Simulation summary

In7AlP8 in F-43m was studied in HSE06 hybrid DFT, where its calculated SOC-corrected band gap equals 1.67 eV.
Within r2SCAN meta-GGA, TiV5N3 in Cm is found to have a total magnetic moment per atom of 0.00 μ_B/atom.
BaSrO2 in R-3m, No. 166 was studied in HSE06 hybrid DFT, where its total magnetic moment per atom equals 0.00 μ_B/atom.
LaMg2N2 in P-3m1, No. 164 was studied in r2SCAN meta-GGA, where its transparency bandwidth above the lowest plasmon energy equals 0.00 eV, its spectral bandwidth of optical hyperbolicity equals 1.43 eV, its CIELAB chroma equals 13, its CIELAB L* equals 48, its color coordinate a* equals 8 and its CIELAB b* equals -11.
Within r2SCAN+DMFT at 600 K with no U on the anions, paramagnetic, Sr3Ti2TaO9 in P-3c1 (double counting: following, bands: r2scan, kelvin: 600, wavelength: 5000) is found to have a lowest DMFT plasmon energy E_p (most conductive polarization or polarization average) of 1.29 eV.
Within r2SCAN+rVV10, WSeS in P-3m1 is found to have a ρ_calc of 8.44 g/cm3, a decomposition energy (negative if stable) of 13 meV atom⁻¹ and a cohesive energy E_c of 5.48 eV/atom.
Within G0W0 with spin-orbit coupling, lithium indium oxide in I4_1/amd, No. 141 is found to have a calculated energy band gap of 3.92 eV. When it is measured, the band gap is 4.0 eV (tetragonal, powder, UV-vis diffuse reflectance).
Within r2SCAN+rVV10, Nb2O3F3 in Cm, No. 8 is found to have an E_f of -3.02 eV/atom.
Within rev-vdW-DF2, MoSiSe2S2 in P3m1, No. 156 is found to have an E_f of -0.64 eV/atom.
Within r2SCAN+rVV10, InBi3Sb6 in R-3m is found to have a modulus of rigidity (G) of 26 GPa and an elastic modulus (E) of 69 GPa.
Y4Si3H4Br4F10 in P-1, No. 2 was studied in r2SCAN meta-GGA, where its ρ_calc equals 3.60 g/cm3, its decomposition energy (negative if stable) equals 82 meV atom⁻¹ and its cohesive energy E_c equals 4.80 eV/atom.
Na2Li2NbO4 in P2/c, No. 13 was studied in r2SCAN meta-GGA, where its minimum principal-axis plasma energy ħω_p,min equals 0.05 eV, its plasma frequency anisotropy ω_p,mid/ω_p,max along the principal axes equals 0.98, its flat-surface solar absorptance equals 66 %, its T_vis (daylight, 10 nm thick film) equals 94 %, its −ε′/ε″ (633 nm) equals 0.00 and its spectral reflectance at 633 nm equals 9 %.
Within DFT-LDA, LaRuRh2Si2 in Imma, No. 74 is found to have a K_0 of 191 GPa.
Within PBEsol+DMFT at 600 K with no U on the anions, paramagnetic, 2H-cuprous ferrite in P6_3/mmc, No. 194 (double counting: following, bands: pbesol, kelvin: 600) is found to have a charge gap of the paramagnetic DMFT solution of 1.8 eV, a largest dynamically screened local magnetic moment along a single axis in the paramagnetic phase (DMFT) of 4.64 Bohr magnetons and a largest equal-time local moment along one axis in DMFT of 4.67 Bohr magnetons. Experimentally, CuFeO2 (R-3m) has a band gap of 1.5 eV (p-type).
Within r2SCAN+rVV10, the (2 0 -1) PbHgS surface in P2_1/m, No. 11 is found to have a surface energy per unit area of 0.28 J m-2.
Mn4Co4SbAs3 in P-43m, No. 215 was studied in r2SCAN meta-GGA, where its atomic volume equals 14.8 Å³ per atom.
CsNdO2 in P6_3/mmc, No. 194 (temperature: 300) was studied in r2SCAN+rVV10, where its maximum directional lattice thermal conductivity at 300 K from the Boltzmann transport equation with r2SCAN equals 7.40 W m-1 K-1, its isotopically pure average lattice thermal conductivity at 300 K (r2SCAN, BTE) equals 6.47 W m-1 K-1, its τ_4ph⁻¹/τ_tot⁻¹ for heat-carrying modes (r2SCAN-BTE, T = 300 K) equals 10.0 %, its phonon mean free path at 50% cumulative lattice thermal conductivity at 300 K (BTE, r2SCAN) equals 18.7 nm, its lattice contribution to the thermal conductivity along a at 300 K (Boltzmann transport, r2SCAN functional) equals 7.40 W m-1 K-1 and its phonon thermal conductivity along b at 300 K from r²SCAN Boltzmann transport calculations equals 7.40 W m-1 K-1.
Ga3Al5O12 in Cm, No. 8 (temperature: 300) was studied in r2SCAN meta-GGA, where its maximum directional lattice thermal conductivity at 300 K from the Boltzmann transport equation with r2SCAN equals 25.77 W m-1 K-1, its isotopically pure average lattice thermal conductivity at 300 K (r2SCAN, BTE) equals 18.30 W m-1 K-1, its τ_4ph⁻¹/τ_tot⁻¹ for heat-carrying modes (r2SCAN-BTE, T = 300 K) equals 3.7 %, its phonon mean free path at 50% cumulative lattice thermal conductivity at 300 K (BTE, r2SCAN) equals 88.3 nm, its lattice contribution to the thermal conductivity along a at 300 K (Boltzmann transport, r2SCAN functional) equals 12.89 W m-1 K-1 and its phonon thermal conductivity along b at 300 K from r²SCAN Boltzmann transport calculations equals 25.77 W m-1 K-1.
Re9C in P-6m2, No. 187 was studied in r2SCAN meta-GGA, where its E_f equals -0.01 eV/atom.
Si6P in Pnma, No. 62 (start: r²SCAN) was studied in G₀W₀@r2SCAN, where its τ_e at 2 eV (G₀W₀) equals 5.2 fs, its electron λ_inel (2 eV, G₀W₀) equals 3.2 nm, its inelastic lifetime τ of 2 eV holes in the G0W0 approximation equals 26.2 fs, its hole λ_inel (2 eV, G₀W₀) equals 13.0 nm and its electron λ_inel (5 eV, G₀W₀) equals 1.9 nm.
Within r2SCAN+U, Mg3MnO4 in Pm-3m, No. 221 is found to have an E_f of -2.75 eV/atom.
Within r2SCAN meta-GGA, the (0 0 1) TaW2Si5 surface in P4/mmm, No. 123 is found to have a vacuum work function of 4.82 eV.
Within r2SCAN, quasi-harmonic to first order, Ta4Os2C in Fd-3m, No. 227 is found to have an α_V/3 at 300 K (r2SCAN) of 5.8 ppm/K, a r2SCAN average linear TEC in the range 300–1000 K of 6.1 ppm/K, a mode-averaged Grüneisen parameter at 300 K calculated with the r²SCAN functional of 1.99 and a r2SCAN thermal pressure coefficient at 300 K of 4.99 MPa/K.
InAl4Sb5 in I-4, No. 82 (carriers: electrons) was studied in a model fitted to full electron-phonon transport (PBEsol, on bands fitted to HSE06's, with spin-orbit coupling), where its maximum n-type power factor equals 61 μW/(cm K²).
Mg3Cd5Sb8 in P1, No. 1 (temperature: 900, bands: hse06, carriers: holes, doping: 19) was studied in strained cells' stresses (r2SCAN+rVV10), where its longitudinal (P-wave) modulus fed into AMSET equals 75 GPa.
Within GGA-PBEsol, the (0 1 0) BaAg9 surface in C2/m, No. 12 is found to have a surface energy per unit area of 0.83 J m-2.
Within r2SCAN meta-GGA, alpha-LiSiON is found to have a modulus of rigidity (G) of 90 GPa and an elastic modulus (E) of 213 GPa.
Within harmonic phonons (r2SCAN+U, with PBEsol+U's Born charges), La2NpO4S in R-3m is found to have a softest zone-centre optic mode frequency (r²SCAN+U, negative when imaginary) of 90 cm^-1, a r2SCAN+U maximum zone-center phonon frequency without the nonanalytic correction of 541 cm^-1, a r2SCAN+U frequency of the lowest cell-doubling zone-boundary phonon (imaginary modes listed as negative) of -85 cm^-1, a largest imaginary phonon frequency (r2SCAN+U, reported as negative, 0 if none) of -85 cm^-1 and a highest lattice vibrational frequency from r2SCAN with a Hubbard U correction of 555 cm^-1.
the (02-21) sodium hexafluorotitanate surface in R3, No. 146 was studied in r2SCAN meta-GGA, where its surface energy per unit area equals 0.34 J m-2.
Within PBE0, Cs2Er2W2SiO12 in P212121 is found to have a high-frequency dielectric constant of 2.78.
Within r2SCAN meta-GGA, Cs2Cd5SnSe8 in C2/c, No. 15 is found to have a modulus of rigidity (G) of 11 GPa and an elastic modulus (E) of 28 GPa.
Pt5Zn4Ga in Cmmm (spin-orbit: if heavy) was studied in the bands' velocities (r2SCAN, with PBEsol's spin-orbit correction), where its bare plasma frequency from the r2SCAN functional, after any correction for spin-orbit effects equals 6.51 eV.